compound & space group & case & functional & remark & result & lab value \\
\hline
tetragonal CaMgCu & P4/nmm & neutral Ca vacancy defect (VCa), 48 atoms/cell & DFT-r2SCAN & - & density of states within about 0.4 eV of the Fermi level 0.540 states/eV per atom & - \\
monoclinic PdSn4 & C2/m & Pb at the Sn position (PbSn) (site 3 of 3), 1 out of 24 & DFT (LDA) & - & density of states within about 0.4 eV of the Fermi level 0.458 states/eV per atom & - \\
monoclinic Ti3VGe4Si4 & C2 & neutral Ge vacancy defect (Va_Ge) (next to 3 Ge, 2 Si, 2 Ti and 3 V), 36 atoms/cell & DFT-HSE06 & - & density of states within about 0.4 eV of the Fermi level 0.322 states/eV per atom & - \\
tetragonal Y3Zn & P4/mmm & Cd at the Zn position (CdZn), 1 out of 8 & DFT-PBEsol & - & density of states within about 0.4 eV of the Fermi level 1.250 states/eV per atom & - \\
tetragonal Sc3Pd12In & P4/mmm & Zn at the Pd position (ZnPd) (site 4 of 5), 8.33% Zn doping & DFT-HSE06 & - & density of states within about 0.4 eV of the Fermi level 0.227 states/eV per atom & - \\
tetragonal Nb3Au2 & I4/mmm & Co at the Au position (CoAu), 10% Co doping & DFT-r2SCAN & - & density of states within about 0.4 eV of the Fermi level 0.690 states/eV per atom & - \\
tetragonal Mn2Au9Ag & P4/mmm & neutral Mn vacancy defect (VMn), 24 atoms/cell & DFT-PBEsol & not the ground state & density of states within about 0.4 eV of the Fermi level 0.431 states/eV per atom; spin polarisation near the Fermi level -31.53 %; net spin moment of the cell 13.83 μB; largest spin moment on one atom 4.238 μB & - \\
MgY2Al & P4/mmm & Sn substituting for Al, 1 in 8 & r2SCAN+SOC & - & density of states within about 0.4 eV of the Fermi level 0.628 states/eV per atom & - \\
hexagonal MgHf2C & P63/mmc & neutral Hf vacancy defect (VHf), 32 atoms/cell & rev-vdW-DF2 & - & density of states within about 0.4 eV of the Fermi level 0.661 states/eV per atom & - \\
cubic Nb3Co & Pm-3n & - & HSEsol & - & density of states within about 0.4 eV of the Fermi level 0.585 states/eV per atom & - \\
trigonal TaMoC2 & P-3m1 & Ge at the C position (GeC), 1 out of 18 & DFT-HSE06 & - & density of states within about 0.4 eV of the Fermi level 0.384 states/eV per atom & - \\
hexagonal Ti2Sn & P63/mmc & Pb at the Ti position (PbTi) (11-fold site), 1 out of 24 & DFT-r2SCAN & - & density of states within about 0.4 eV of the Fermi level 0.846 states/eV per atom & - \\
alpha-TiAu & - & Zr at the Au position (ZrAu), 12.5% Zr doping & DFT-r2SCAN & - & density of states within about 0.4 eV of the Fermi level 0.765 states/eV per atom & - \\
rhombohedral Mg3Ag4Al & R-3m & neutral Ag vacancy defect (VAg) (next to 6 Ag, 1 Al and 7 Mg), 32 atoms/cell & DFT-PBEsol & - & density of states within about 0.4 eV of the Fermi level 0.279 states/eV per atom & - \\
monoclinic Sr2GaTe4 & P21/m & - & DFT-PBEsol & - & density of states within about 0.4 eV of the Fermi level 0.097 states/eV per atom & - \\
bcc W & - & substitutional Cd (CdW), 1 out of 32 & AM05 & - & density of states within about 0.4 eV of the Fermi level 0.465 states/eV per atom & - \\
trigonal Y3PdAuAgIn3 & P3 & - & HISS & - & density of states within about 0.4 eV of the Fermi level 0.352 states/eV per atom & - \\
cubic FeAl & Pm-3m & - & vdW-DF-cx+SOC & - & density of states within about 0.4 eV of the Fermi level 1.178 states/eV per atom; largest spin moment on one atom 0.722 μB; largest orbital moment on one atom, in size 0.041 μB & ordered moment = 0 μB (for Fe) \\
orthorhombic Pt2Cu3Zn3 & Pmmm & neutral Zn vacancy defect (VZn) (site 1 of 3), 32 atoms/cell & DFT-PBEsol & - & density of states within about 0.4 eV of the Fermi level 0.270 states/eV per atom & - \\
trigonal Ta5Mo4 & P-3m1 & - & SG4 & - & density of states within about 0.4 eV of the Fermi level 0.819 states/eV per atom & - \\
6H-BaRuO3 & P63/mmc & Ti substituting for Ru (site 2 of 2), 1 in 6 & DFT-PBEsol & - & density of states within about 0.4 eV of the Fermi level 0.473 states/eV per atom; spin polarisation near the Fermi level -0.71 %; net spin moment of the cell 3.515 μB; largest spin moment on one atom 0.998 μB & - \\
monoclinic HfZr2TaSe8 & C2/m & neutral Se vacancy defect (VSe) (site 2 of 4), 24 atoms/cell & rVV10 & - & density of states within about 0.4 eV of the Fermi level 0.522 states/eV per atom & - \\
tetragonal CaScSb & I4/mmm & neutral Sb on the Ca site (SbCa), 30 atoms/cell & optB86b-vdW & - & density of states within about 0.4 eV of the Fermi level 0.886 states/eV per atom & - \\
monoclinic Ga5Al3N6P2 & Cm & Sn at the P position (SnP) (next to 3 Al and 1 Ga), 1 out of 4 & DFT-PBEsol & - & density of states within about 0.4 eV of the Fermi level 0.056 states/eV per atom & - \\